Computed values

NbTa2N3 [P-6] by MACE-MPA-0 (machine-learned potential) -> C44 96.00 GPa, ν (Hill average) 0.374, polycrystalline longitudinal sound velocity 6.389 km/s, S-wave velocity of the polycrystalline material 2.864 km/s, Debye temperature from elastic wave velocities 428.0 K
SbF3 (Swarts reagent) [Fm-3m] by WC -> heat of formation -2.07 eV per atom [expt.: SbF3 (Ama2): formation enthalpy = -217.2 kcal/mol (298 K)]
ferroelectric lithium metaniobate by DFT-r2SCAN -> mean atomic volume 10.6 Å^3/atom [expt.: volume = 10.62 Å³/atom (diffraction)]
SnNb3Se2S6, 2D form, +3% in-plane biaxial strain by DFT-PBEsol (remark: doubtful) -> electronic DOS in a window of about ±0.2 eV centered on the Fermi energy 0.385 states/eV per atom
layered lithium niobite, (0001) in-plane biaxial strain of -0.5% by GW (G0W0 from PBE) -> calculated band gap E_g 2.38 eV
MnP-type palladium monogermanide [Pnma] by PET-OMat-S (machine-learned potential) (remark: without LO-TO splitting) -> highest Γ-point phonon frequency 226 cm⁻¹
Li8Te3O [Pm-3m] by MACE-MPA-0 (machine-learned potential) -> heat of formation -1.10 eV per atom
K4CdP2 [R-3m], -1.6% uniaxial strain along [11-20] by DFT-PBEsol -> lowest zone-centre optic mode frequency (negative when imaginary) 52.69 cm⁻¹
CuCoTi2 [P4/mmm], ε_[100] = -1%, uniaxial by DFT-PBEsol -> calculated band gap E_g 0.00 eV
AlB2P3 [Cmcm], at 4 gigapascals by rev-vdW-DF2 -> ρ 2.922 g/cm³, average nearest-neighbor distance ⟨d_NN⟩ 1.996 Å, d_min(Al–first shell) 2.462 Å, first-shell Al bond distance (max.) 2.496 Å, dilatation ΔV/V -23.78 %
SnGe3O8 [Immm], ε_[010] = +1.6%, uniaxial by PET-OMat-S+D3(BJ) (machine-learned potential) -> elastic strain energy 2.713 meV atom⁻¹, uniaxial tensile stress (negative in compression) 5.192 GPa
Mo2W [Fmmm] by EAM (force field) (remark: without LO-TO splitting) -> highest Γ-point phonon frequency 256 cm⁻¹
CoFe [Pmm2], -2% biaxial strain in the (001) plane by DFT-PBEsol -> lattice parameter a 2.727 Å, b 3.874 Å, lattice constant c 8.021 Å, ρ 8.996 g/cm³, average nearest-neighbor distance ⟨d_NN⟩ 2.369 Å, d_min(Co–first shell) 2.369 Å [expt.: unstrained CoFe (phase not stated): density = 8.3 g/cm³ (Permendur, nominal 50% Co)]
ε-gallium monotelluride by DFT (LDA) -> C33 28.75 GPa, C44 10.48 GPa, ν (Hill average) 0.241
fluorite-type barium dichloride by DFT (LDA) -> mean atomic volume 30.3 Å^3/atom [expt.: volume = 32.95 Å³/atom (diffraction)]
AlInSb2 [P-4m2] by DFT-PBEsol -> mean atomic volume 31.7 Å^3/atom
CrN (chromium(III) nitride) [I4/mmm], ε_[110] = -0.8%, uniaxial by SevenNet-l3i5 (machine-learned potential) -> mean atomic volume 9.0 Å^3/atom [expt.: unstrained CrN (Fm-3m): volume = 8.92 Å³/atom (diffraction)]
AlGaN2 [R3m] by DFT-PBEsol -> mean atomic volume 10.9 Å^3/atom
CoNi3Ge2Si2 [Pm], +1.6% biaxial strain in the (010) plane by DFT-PBE -> first-shell Si bond distance (max.) 2.791 Å, ε_⊥ (normal to the (010) plane) -2.482 %
PbRbI2Br [P4/mmm] by DFT-PBEsol -> mean atomic volume 45.9 Å^3/atom
Zn2SSe [P-4m2] by PET-OMat-S (machine-learned potential) -> bulk modulus B 62 GPa
PtNa2C2 [P-3m1] by DFT-PBE -> C33 440.2 GPa, C44 8.18 GPa, ν (Hill average) 0.296
CdZnSSe [Pmm2], at 1 GPa by DFT-PBEsol -> conduction-band effective mass 0.10 m0
Mg2GeSiN4 [Pc] by PET-OMat-S (machine-learned potential) -> VRH shear modulus G 94.82 GPa, modulus of elasticity (Hill average) 236.7 GPa